Calculated properties

Within HSE06 hybrid DFT, GaNaTe2 in No. 140 is found to have a calculated least direct gap of 1.04 eV and a calculated band gap with spin-orbit coupling of 0.76 eV.

CdCa2As2 in No. 36 was studied in AMSET (on r²SCAN's bands), where its mobility of electrons in the cell equals 70.5 cm²/(V s) and its mobility of holes in the cell equals 82.4 cm²/(V s).

Na3BeAlSi2O8 in P21212 (ion: Na, by: vacancy, directions: 1) was studied in a learned potential (on structures that it relaxed and DFT didn't), where its migration barrier for Na by vacancies along the easiest path, by a learned potential equals 0.62 eV.

Within HSEsol, magnesium iron hexahydride in No. 225 is found to have a net magnetic moment of 0.00 μB/atom.

Within r2SCAN meta-GGA, Fe4LuB in No. 191 is found to have a shear modulus of 93 GPa and a Young's modulus of 235 GPa.

CoNb4Si(201) in No. 124 (spin-paired calculation) was studied in GGA-PBEsol, where its surface energy equals 2.82 J/m2.

Within r2SCAN meta-GGA, Cu3BiSe4 in No. 121 is found to have a formation energy of -0.23 eV/atom.

rhombohedral germanium monoselenide was studied in r²SCAN+rVV10, where its net magnetic moment equals 0.00 μB/atom.

gadolinium molybdate(110) in No. 15 was studied in r²SCAN+U, where its surface energy equals 0.63 J/m2.

Within r2SCAN meta-GGA, Al2GaN3 in No. 36 is found to have an electronic permittivity by r2SCAN of 4.57.

barium yttrium tantalate in No. 87 was studied in r2SCAN meta-GGA, where its calculated band gap equals 4.09 eV. Experiment gives Ba2YTaO6 (Fm-3m) a band gap of 4.6 eV (powder, diffuse reflectance).

GdHg3 in P63/mmc was studied in r2SCAN meta-GGA, where its formation energy equals -0.41 eV/atom.

Within diffusion Monte Carlo on cohesion (with LDA's fixed nodes, against r²SCAN), B1 table salt is found to have a correction by diffusion Monte Carlo to the cohesive energy of 0.05 eV per atom.

Within r2SCAN meta-GGA, the (041) surface of Mg2Pt4Si3 in Cmce is found to have a work function of 4.38 eV.

NbRuSr2O6(001) in No. 87 was studied in r2SCAN meta-GGA (remark: perhaps lowered by a distortion), where its surface energy equals 1.35 J/m2.

Sc5YN6 in No. 12 was studied in r2SCAN meta-GGA, where its formation energy equals -2.10 eV/atom.

Within r2SCAN meta-GGA, Bi2NiTi4 in No. 140 is found to have a largest atomic moment of 0.47 μB, a magnetisation of 0.00 T, a size of the spin polarisation at Fermi level of 0.00 % and a lead of parallel spins over the best other order of -18 meV per magnetic atom.

Within r²SCAN, at 300 K with vibrations, CaAs2O6 in P-31m is found to have a volume at 300 K with vibrations by r2SCAN of 11.62 Å³ per atom.

Within r2SCAN meta-GGA, Re2Ba6ON6 in No. 148 is found to have a largest atomic moment of 0.10 μB, a magnetisation of 0.00 T and a size of the spin polarisation at Fermi level of 0.00 %.

TiNiTeO6 in No. 146 was studied in r²SCAN+U, where its volume equals 11.2 Å³/atom.

Within r2SCAN meta-GGA, Zn2BaF6 in No. 162 is found to have a density of 4.56 g/cm³, an energy above competing phases of 24 meV/atom and a cohesive energy of 4.26 eV/atom.

V4Si2C in No. 55 was studied in the RPA on formation and cohesion (on r²SCAN's orbitals), where its formation energy by the RPA equals -0.52 eV per atom.

monoclinic MnLi2O3 was studied in r²SCAN+U, where its oxidation limit against Li equals 3.75 V, its reduction limit against Li equals 1.61 V, its capacity for Li of the first step of oxidation equals 275 mAh/g and its capacity for Li of the first step of reduction equals 229 mAh/g.

CdAg2SiTeS3 in No. 8 was studied in r2SCAN meta-GGA, where its shear modulus equals 16 GPa and its Young's modulus equals 44 GPa.